Computed values

Formula  Space group  System  Theory  Remark  Maximum zone-center phonon frequency (no LO-TO splitting) [cm-1]  experiment
In4Se3S  P3m1  -  PET-OMAD-S+D3(BJ) (machine-learned potential)  without LO-TO splitting  270  -
ZnSiN2  P3m1  uniaxial [1-100] strain of +1.6%, laterally clamped  GGA-PBEsol  without LO-TO splitting  987  -
K2SnGeI6  Pm  -  PET-MAD-S 1.6 (machine-learned potential)  without LO-TO splitting  167  -
CuSe  P4/nmm  (001) biaxial strain, ε = +0.8%  LDA  without LO-TO splitting  245  unstrained CuSe (hexagonal CuSe, P63/mmc): highest zone-centre phonon 262 cm⁻¹ (powder, micro-Raman spectroscopy)
SrZrO3  Pm-3m  P = 5 GPa  BLYP  without LO-TO splitting  565  -
ThRu2Ge2  I4/mmm  uniaxial [110] strain of +1.6%, laterally clamped  PET-OMat-S (machine-learned potential)  without LO-TO splitting  271  -
MgCdS2  R3m  +2% biaxial strain in the (0001) plane  RPBE  without LO-TO splitting  310  -
NbOI2  C2  uniaxially strained by -3% along [001]  r2SCAN+rVV10  without LO-TO splitting  479  unstrained NbOI2 (C2): highest zone-centre phonon 612 cm⁻¹ (Raman)
BaAlGa  P-6m2  -  r²SCAN  without LO-TO splitting  265  -
Li2PtP2O7  Imma  -  PET-OMat-S (machine-learned potential)  without LO-TO splitting  1149  -
orthorhombic perovskite BaPbO3  -  uniaxially strained by +0.5% along [100]  r²SCAN  without LO-TO splitting  611  -
MgZnHf2O6  R3  -  MACE-MPA-0+D3(BJ) (machine-learned potential)  without LO-TO splitting  640  -